Sn₅AuNi₄ (space group P4/mmm) | DFT-PBEsol | density 10.11 g/cm³ | mean distance to the nearest neighbour 2.756 Å | lattice constant a 3.144 Å | lattice constant c 17.05 Å | mean distance from the Ni site to its first shell of neighbours 2.896 Å
TaKSe₂ (space group P6₃/mmc) | revPBE0 | computed band gap 1.77 eV
NiFe₇ (space group P2/m) | EAM (force field) | shear modulus (Hill average) 72.67 GPa | Young's modulus (Hill average) 190.1 GPa | Poisson's ratio (Hill average) 0.308 | longitudinal speed of sound in a polycrystal 5.733 km/s | transverse speed of sound in a polycrystal 3.020 km/s | elastic Debye temperature 442.6 K
Ti5Fe4Ni (space group P4/mmm) | DFT-PBEsol | bulk modulus 202 GPa
TiSnBa₂O₆ (space group P4/mmm), started as P4/mmm | DFT-r2SCAN | volume 13.5 Å³ per atom
alpha-PbO2-type stannic oxide | revPBE0 | computed smallest direct gap 3.960 eV; vs lab value: SnO2 (Pbcn): band gap = 3.74 eV (film, optical transmission)
Mo₂SSe₃ (space group P3m1) | HSE06+D3(BJ) | computed band gap 1.22 eV
TaW4MoAs6 (space group P3m1), -1.6% uniaxial strain along [0001] | SevenNet-0 (machine-learned potential) | energy relative to the unstrained cell 1.993 meV/atom | uniaxial stress, positive in tension -0.808 GPa